{"formula": "ordered In₀.₅Ga₀.₅Sb", "sg": "P3m1", "xc": "DFT (PBEsol)", "remark": "without LO-TO splitting", "maximum zone-center phonon frequency (no LO-TO splitting) [cm⁻¹]": 205}
{"formula": "tantalum tungsten oxide TaWO₄", "sg": "Cmmm", "xc": "DFT (PBE)", "remark": "without LO-TO splitting", "maximum zone-center phonon frequency (no LO-TO splitting) [cm⁻¹]": 684}
{"formula": "calcium magnesium arsenide CaMg₂As₂", "sg": "P-3m1", "case": "+1.6% biaxial strain in the (0001) plane, other dimensions held", "xc": "PET-OMat-S+D3(BJ) (machine-learned potential)", "remark": "without LO-TO splitting", "maximum zone-center phonon frequency (no LO-TO splitting) [cm⁻¹]": 273}
{"formula": "scandium indium nitride Sc₂InN₃", "sg": "P4/mmm", "case": "+4.5% uniaxial strain along [001], other dimensions held", "xc": "r2SCAN meta-GGA", "remark": "without LO-TO splitting", "maximum zone-center phonon frequency (no LO-TO splitting) [cm⁻¹]": 572}
{"formula": "ordered GaTe₀.₂₅Se₀.₇₅", "sg": "P3m1", "case": "-1.2% uniaxial strain along [11-20]", "xc": "PBE+D3(BJ)", "remark": "without LO-TO splitting", "maximum zone-center phonon frequency (no LO-TO splitting) [cm⁻¹]": 304}
{"formula": "ruthenium palladium nickel silicide RuPdNi₂Si₄", "sg": "Pm", "xc": "SevenNet-0 (machine-learned potential)", "remark": "without LO-TO splitting", "maximum zone-center phonon frequency (no LO-TO splitting) [cm⁻¹]": 367}
{"formula": "Ga2PN", "sg": "P-4m2", "case": "at 2 GPa", "xc": "DFT (PBEsol)", "remark": "without LO-TO splitting", "maximum zone-center phonon frequency (no LO-TO splitting) [cm⁻¹]": 502}
{"formula": "CuPt-ordered In₀.₅Ga₀.₅P", "sg": "R3m", "case": "at 0.5 GPa", "measured": "In0.5Ga0.5P (alloy, F-43m) at ambient pressure: highest zone-centre phonon 372 cm⁻¹ (infrared transmission)", "xc": "DFT (PBEsol)", "remark": "without LO-TO splitting", "maximum zone-center phonon frequency (no LO-TO splitting) [cm⁻¹]": 355}
{"formula": "β-tin Si", "sg": "I4₁/amd", "case": "+4.5% uniaxial strain along [110]", "measured": "unstrained Si (diamond, Fd-3m): highest zone-centre phonon 520.2 cm⁻¹ (single crystal, 298 K, Raman scattering)", "xc": "DFT (PBE)", "remark": "without LO-TO splitting", "maximum zone-center phonon frequency (no LO-TO splitting) [cm⁻¹]": 301}
{"formula": "As₂BIn", "sg": "P-4m2", "case": "+4.5% biaxial strain in the (001) plane", "xc": "DFT (PBE)", "remark": "without LO-TO splitting", "maximum zone-center phonon frequency (no LO-TO splitting) [cm⁻¹]": 530}
{"formula": "calcite-type CCoO₃", "case": "on the lattice of MnCO3", "xc": "MACE-MPA-0 (machine-learned potential)", "remark": "without LO-TO splitting", "maximum zone-center phonon frequency (no LO-TO splitting) [cm⁻¹]": 1166}
{"formula": "Li2GeO3", "sg": "Cmc21", "case": "+1% biaxial strain in the (010) plane, other dimensions held", "xc": "PET-OMat-S+D3(BJ) (machine-learned potential)", "remark": "without LO-TO splitting", "maximum zone-center phonon frequency (no LO-TO splitting) [cm⁻¹]": 767}
{"formula": "titanium platinum sulfide TiPtS₄", "sg": "P2/m", "xc": "MACE-MPA-0+D3(BJ) (machine-learned potential)", "remark": "without LO-TO splitting", "maximum zone-center phonon frequency (no LO-TO splitting) [cm⁻¹]": 322}
{"formula": "ordered Si₀.₅Ge₀.₅", "sg": "P-6m2", "measured": "Si0.5Ge0.5 (diamond-type random alloy, Fd-3m): highest zone-centre phonon 490 cm⁻¹ (film, 300 K, Raman scattering)", "xc": "r2SCAN meta-GGA", "remark": "without LO-TO splitting", "maximum zone-center phonon frequency (no LO-TO splitting) [cm⁻¹]": 471}
{"formula": "Hg₄S₂SeTe", "sg": "P3m1", "xc": "PET-OMat-S (machine-learned potential)", "remark": "without LO-TO splitting", "maximum zone-center phonon frequency (no LO-TO splitting) [cm⁻¹]": 246}
{"formula": "TiNbAl6", "sg": "Cmmm", "xc": "PET-OMat-S (machine-learned potential)", "remark": "without LO-TO splitting", "maximum zone-center phonon frequency (no LO-TO splitting) [cm⁻¹]": 373}
{"formula": "β-As₂Ni", "xc": "r2SCAN meta-GGA", "remark": "without LO-TO splitting", "maximum zone-center phonon frequency (no LO-TO splitting) [cm⁻¹]": 292}
{"formula": "NiMgZn2", "sg": "P4/mmm", "xc": "PET-OMat-S (machine-learned potential)", "remark": "without LO-TO splitting", "maximum zone-center phonon frequency (no LO-TO splitting) [cm⁻¹]": 231}
{"formula": "zinc-blende AlAs", "sg": "F-43m", "case": "+4.5% uniaxial strain along [001]", "measured": "unstrained AlAs (zinc blende, F-43m): highest zone-centre phonon 363 cm⁻¹ (Raman)", "xc": "DFT (PBE)", "remark": "without LO-TO splitting", "maximum zone-center phonon frequency (no LO-TO splitting) [cm⁻¹]": 340}
{"formula": "TiNiAl2", "sg": "I4/mmm", "xc": "MEAM (force field)", "remark": "doubtful: it relaxed to a cell whose proportions differ from the given one's by over 8%; without LO-TO splitting", "maximum zone-center phonon frequency (no LO-TO splitting) [cm⁻¹]": 392}
{"formula": "sodium gold selenide NaAuSe", "sg": "P4/nmm", "xc": "r2SCAN+rVV10", "remark": "without LO-TO splitting", "maximum zone-center phonon frequency (no LO-TO splitting) [cm⁻¹]": 180}
{"formula": "B₂NP", "sg": "P-4m2", "case": "-1.6% biaxial strain in the (001) plane", "xc": "PET-OMat-S (machine-learned potential)", "remark": "without LO-TO splitting", "maximum zone-center phonon frequency (no LO-TO splitting) [cm⁻¹]": 912}
{"formula": "CaCl2-type O₂Pt", "measured": "O2Pt (α, P-3m1): highest zone-centre phonon 560 cm⁻¹ (Eg, highest of Raman-active modes only, Raman scattering)", "xc": "DFT (PBE)", "remark": "without LO-TO splitting", "maximum zone-center phonon frequency (no LO-TO splitting) [cm⁻¹]": 669}
{"formula": "In2AlAsSb2", "sg": "P3m1", "case": "+2% biaxial strain in the (0001) plane", "xc": "DFT-LDA", "remark": "without LO-TO splitting", "maximum zone-center phonon frequency (no LO-TO splitting) [cm⁻¹]": 314}